Computed values

zinc-blende CdTe in F-43m / DFT (PBEsol) / Poisson's ratio (Voigt–Reuss–Hill average) 0.349 / speed of sound (longitudinal, polycrystalline) 3.210 km/s / transverse elastic wave velocity in the polycrystal 1.544 km/s / elastic-constant Debye temperature T_D 159.2 K; vs expt.: Poisson's ratio = 0.4, longitudinal speed of sound = 3.4 km/s (zincblende, 300 K), transverse speed of sound = 1.7 km/s (zincblende, 300 K), Debye temperature = 160 K (zincblende, calorimetric, low-temperature limit)
bcc barium / PET-OMAD-S (machine-learned potential) / Poisson's ratio (Voigt–Reuss–Hill average) 0.195 / speed of sound (longitudinal, polycrystalline) 1.881 km/s / transverse elastic wave velocity in the polycrystal 1.158 km/s / elastic-constant Debye temperature T_D 98.16 K; vs expt.: Poisson's ratio = 0.28 (bcc), longitudinal speed of sound = 2.08 km/s (295 K), transverse speed of sound = 1160 m/s (W type (bcc)), Debye temperature = 110 K (bcc)
rock-salt strontium sulfide, (001) in-plane biaxial strain of -0.75% / DFT (PBEsol) / Poisson's ratio (Voigt–Reuss–Hill average) 0.239 / speed of sound (longitudinal, polycrystalline) 5.231 km/s / transverse elastic wave velocity in the polycrystal 3.062 km/s / elastic-constant Debye temperature T_D 340.2 K
rock-salt calcium sulfide / DFT (PBEsol) / Poisson's ratio (Voigt–Reuss–Hill average) 0.222 / speed of sound (longitudinal, polycrystalline) 6.631 km/s / transverse elastic wave velocity in the polycrystal 3.963 km/s / elastic-constant Debye temperature T_D 463.7 K
cubic magnesium silicide / DFT (PBE) / Poisson's ratio (Voigt–Reuss–Hill average) 0.171 / speed of sound (longitudinal, polycrystalline) 7.622 km/s / transverse elastic wave velocity in the polycrystal 4.803 km/s / elastic-constant Debye temperature T_D 566.3 K; vs expt.: Poisson's ratio = 0.18, Debye temperature = 578 K (from elastic constants, from measured elastic constants)
PdGa in P213 / DFT (PBEsol) / Poisson's ratio (Voigt–Reuss–Hill average) 0.337 / speed of sound (longitudinal, polycrystalline) 4.822 km/s / transverse elastic wave velocity in the polycrystal 2.391 km/s / elastic-constant Debye temperature T_D 327.4 K
rock-salt magnesium telluride / DFT (PBE) / Poisson's ratio (Voigt–Reuss–Hill average) 0.225 / speed of sound (longitudinal, polycrystalline) 4.312 km/s / transverse elastic wave velocity in the polycrystal 2.568 km/s / elastic-constant Debye temperature T_D 283.3 K
half-Heusler lithium zinc arsenide / DFT (PBEsol) / Poisson's ratio (Voigt–Reuss–Hill average) 0.207 / speed of sound (longitudinal, polycrystalline) 4.980 km/s / transverse elastic wave velocity in the polycrystal 3.026 km/s / elastic-constant Debye temperature T_D 387.4 K
antifluorite potassium selenide in Fm-3m, No. 225 / PET-OMAD-S (machine-learned potential) / Poisson's ratio (Voigt–Reuss–Hill average) 0.292 / speed of sound (longitudinal, polycrystalline) 3.337 km/s / transverse elastic wave velocity in the polycrystal 1.807 km/s / elastic-constant Debye temperature T_D 180.6 K
NbMoN2 in Imm2, No. 44 / r2SCAN meta-GGA / Poisson's ratio (Voigt–Reuss–Hill average) 0.248 / speed of sound (longitudinal, polycrystalline) 8.565 km/s / transverse elastic wave velocity in the polycrystal 4.960 km/s / elastic-constant Debye temperature T_D 749.6 K
zinc-blende ZnSe in F-43m, No. 216, at p = 4 GPa / DFT (PBEsol) / Poisson's ratio (Voigt–Reuss–Hill average) 0.348 / speed of sound (longitudinal, polycrystalline) 4.623 km/s / transverse elastic wave velocity in the polycrystal 2.233 km/s / elastic-constant Debye temperature T_D 270.2 K; vs expt.: ZnSe (F-43m) at ambient pressure: longitudinal speed of sound = 4.37 km/s, transverse speed of sound = 2.46 km/s, Debye temperature = 271 K; ZnSe (zinc blende, F-43m) at ambient pressure: Poisson's ratio = 0.28
mercury telluride (HgTe) in F-43m, No. 216 / PET-OMAD-S (machine-learned potential) / Poisson's ratio (Voigt–Reuss–Hill average) 0.392 / speed of sound (longitudinal, polycrystalline) 2.499 km/s / transverse elastic wave velocity in the polycrystal 1.054 km/s / elastic-constant Debye temperature T_D 108.8 K; vs expt.: Poisson's ratio = 0.35 (290 K, Hill average from single-crystal stiffnesses), longitudinal speed of sound = 2.76 km/s (298 K), Debye temperature = 143 K (cubic)
AuCu3-type ScIn3 / DFT (PBEsol) / Poisson's ratio (Voigt–Reuss–Hill average) 0.319 / speed of sound (longitudinal, polycrystalline) 3.721 km/s / transverse elastic wave velocity in the polycrystal 1.917 km/s / elastic-constant Debye temperature T_D 227.7 K
rock-salt sodium fluoride / DFT (PBEsol) / Poisson's ratio (Voigt–Reuss–Hill average) 0.234 / speed of sound (longitudinal, polycrystalline) 5.714 km/s / transverse elastic wave velocity in the polycrystal 3.365 km/s / elastic-constant Debye temperature T_D 478.1 K; vs expt.: Poisson's ratio = 0.233 (298 K, adiabatic, Hill average of single-crystal elastic constants, ultrasonic), longitudinal speed of sound = 5.663 km/s (NaCl structure, polycrystal, derived from elastic constants and density, VRH average), transverse speed of sound = 3.323 km/s (NaCl structure, polycrystal, derived from elastic constants and density, VRH average), Debye temperature = 492 K (NaCl structure, 298 K, from elastic constants)
YB6 in Pm-3m / DFT (PBEsol) / Poisson's ratio (Voigt–Reuss–Hill average) 0.304 / speed of sound (longitudinal, polycrystalline) 8.689 km/s / transverse elastic wave velocity in the polycrystal 4.612 km/s / elastic-constant Debye temperature T_D 719.9 K; vs expt.: Debye temperature = 922 K
cadmium aluminate (CdAl2O4) in Fd-3m, No. 227, at the lattice parameters of ZnAl2O4 / DFT (PBEsol) / Poisson's ratio (Voigt–Reuss–Hill average) 0.411 / speed of sound (longitudinal, polycrystalline) 7.929 km/s / transverse elastic wave velocity in the polycrystal 3.086 km/s / elastic-constant Debye temperature T_D 492.1 K
MgZnO2 in P-4m2, No. 115, (100) in-plane biaxial strain of -1.6% / DFT (PBEsol) / Poisson's ratio (Voigt–Reuss–Hill average) 0.370 / speed of sound (longitudinal, polycrystalline) 6.686 km/s / transverse elastic wave velocity in the polycrystal 3.034 km/s / elastic-constant Debye temperature T_D 449.8 K
LiMgPdSb in F-43m, No. 216 / DFT (PBEsol) / Poisson's ratio (Voigt–Reuss–Hill average) 0.350
cesium hexachlorogermanate (Cs2GeCl6) in Fm-3m, No. 225 / DFT (PBEsol) / Poisson's ratio (Voigt–Reuss–Hill average) 0.272 / speed of sound (longitudinal, polycrystalline) 2.401 km/s / transverse elastic wave velocity in the polycrystal 1.343 km/s / elastic-constant Debye temperature T_D 143.9 K
zinc-blende SiGe in F-43m, +0.5% biaxial strain in the (001) plane / DFT (PBEsol) / Poisson's ratio (Voigt–Reuss–Hill average) 0.209 / speed of sound (longitudinal, polycrystalline) 6.290 km/s / transverse elastic wave velocity in the polycrystal 3.816 km/s / elastic-constant Debye temperature T_D 452.5 K
CsCl-type cesium bromide / AM05 / Poisson's ratio (Voigt–Reuss–Hill average) 0.250 / speed of sound (longitudinal, polycrystalline) 2.422 km/s / transverse elastic wave velocity in the polycrystal 1.399 km/s / elastic-constant Debye temperature T_D 135.1 K; vs expt.: Poisson's ratio = 0.27 (isotropic value compiled from measured elastic data), longitudinal speed of sound = 2.491 km/s (CsCl type, single crystal, 286 K, Hill average of single-crystal constants, ultrasonic pulse), transverse speed of sound = 1.408 km/s (CsCl type, single crystal, 298 K, Hill average of single-crystal constants, ultrasonic pulse), Debye temperature = 148.8 K
antifluorite dipotassium oxide / PET-OMAD-S (machine-learned potential) / Poisson's ratio (Voigt–Reuss–Hill average) 0.320 / speed of sound (longitudinal, polycrystalline) 4.378 km/s / transverse elastic wave velocity in the polycrystal 2.251 km/s / elastic-constant Debye temperature T_D 271.4 K
B1 rubidium fluoride / DFT (PBEsol) / Poisson's ratio (Voigt–Reuss–Hill average) 0.286 / speed of sound (longitudinal, polycrystalline) 3.503 km/s / transverse elastic wave velocity in the polycrystal 1.917 km/s / elastic-constant Debye temperature T_D 226.9 K; vs expt.: Poisson's ratio = 0.276 (298.15 K), longitudinal speed of sound = 3.42 km/s (rock salt, polycrystal), transverse speed of sound = 1.828 km/s (rock salt, 295 K, Hill average of single-crystal constants, ultrasonic pulse), Debye temperature = 212 K (NaCl structure, 298 K, from elastic constants, from room-temperature elastic constants)
rock-salt lithium bromide / DFT-LDA / Poisson's ratio (Voigt–Reuss–Hill average) 0.231 / speed of sound (longitudinal, polycrystalline) 4.039 km/s / transverse elastic wave velocity in the polycrystal 2.390 km/s / elastic-constant Debye temperature T_D 296.9 K; vs expt.: Poisson's ratio = 0.259 (rock salt, 300 K, Hill average of single-crystal elastic constants, ultrasonic pulse), longitudinal speed of sound = 3.624 km/s (rock salt, 295 K, Hill average of single-crystal elastic constants, ultrasonic pulse), transverse speed of sound = 2.072 km/s (NaCl structure, polycrystal, derived from elastic constants and density, VRH average), Debye temperature = 340 K
Ti3AlB in Pm-3m, No. 221 / DFT (PBEsol) / Poisson's ratio (Voigt–Reuss–Hill average) 0.196 / speed of sound (longitudinal, polycrystalline) 8.338 km/s / transverse elastic wave velocity in the polycrystal 5.129 km/s / elastic-constant Debye temperature T_D 681.0 K
rock-salt CsCl in Fm-3m / r2SCAN meta-GGA / Poisson's ratio (Voigt–Reuss–Hill average) 0.315 / speed of sound (longitudinal, polycrystalline) 2.664 km/s / transverse elastic wave velocity in the polycrystal 1.383 km/s / elastic-constant Debye temperature T_D 131.7 K; vs expt.: CsCl (CsCl structure, Pm-3m): longitudinal speed of sound = 2.839 km/s (polycrystal, derived from elastic constants and density, VRH average), Debye temperature = 168 K (from elastic constants, near 0 K); CsCl (CsCl type, Pm-3m): transverse speed of sound = 1.586 km/s (298 K, Hill average from single-crystal constants, ultrasonic pulse); CsCl (Pm-3m): Poisson's ratio = 0.27
Ti3CdC in Pm-3m, No. 221 / DFT (PBEsol) / Poisson's ratio (Voigt–Reuss–Hill average) 0.220 / speed of sound (longitudinal, polycrystalline) 7.074 km/s / transverse elastic wave velocity in the polycrystal 4.239 km/s / elastic-constant Debye temperature T_D 569.5 K
cubic cadmium selenide in F-43m, No. 216 / DFT (PBEsol) / Poisson's ratio (Voigt–Reuss–Hill average) 0.367 / speed of sound (longitudinal, polycrystalline) 3.598 km/s / transverse elastic wave velocity in the polycrystal 1.649 km/s / elastic-constant Debye temperature T_D 181.7 K; vs expt.: CdSe (P63mc): Poisson's ratio = 0.37, longitudinal speed of sound = 3.86 km/s (300 K), Debye temperature = 180 K; CdSe (hexagonal, class 6mm, P63mc): transverse speed of sound = 1540 m/s (piezoelectrically stiffened shear mode v4D)
lanthanum bismuthide (LaBi) in Fm-3m, No. 225 / DFT (PBEsol) / Poisson's ratio (Voigt–Reuss–Hill average) 0.273 / speed of sound (longitudinal, polycrystalline) 3.320 km/s / transverse elastic wave velocity in the polycrystal 1.855 km/s / elastic-constant Debye temperature T_D 187.6 K; vs expt.: Debye temperature = 179 K (NaCl type, calorimetric, extrapolated to 0 K)
monteponite (cadmium oxide) / DFT (PBEsol) / Poisson's ratio (Voigt–Reuss–Hill average) 0.349 / speed of sound (longitudinal, polycrystalline) 5.090 km/s / transverse elastic wave velocity in the polycrystal 2.450 km/s / elastic-constant Debye temperature T_D 348.5 K; vs expt.: Debye temperature = 255 K (NaCl structure, diffraction, divalent-ion scattering factors, X-ray Debye-Waller factors)
antifluorite Na2S in Fm-3m / DFT (PBEsol) / Poisson's ratio (Voigt–Reuss–Hill average) 0.245 / speed of sound (longitudinal, polycrystalline) 5.354 km/s / transverse elastic wave velocity in the polycrystal 3.111 km/s / elastic-constant Debye temperature T_D 362.2 K
K2S in Fm-3m / DFT (PBEsol) / Poisson's ratio (Voigt–Reuss–Hill average) 0.290 / speed of sound (longitudinal, polycrystalline) 4.272 km/s / transverse elastic wave velocity in the polycrystal 2.325 km/s / elastic-constant Debye temperature T_D 241.8 K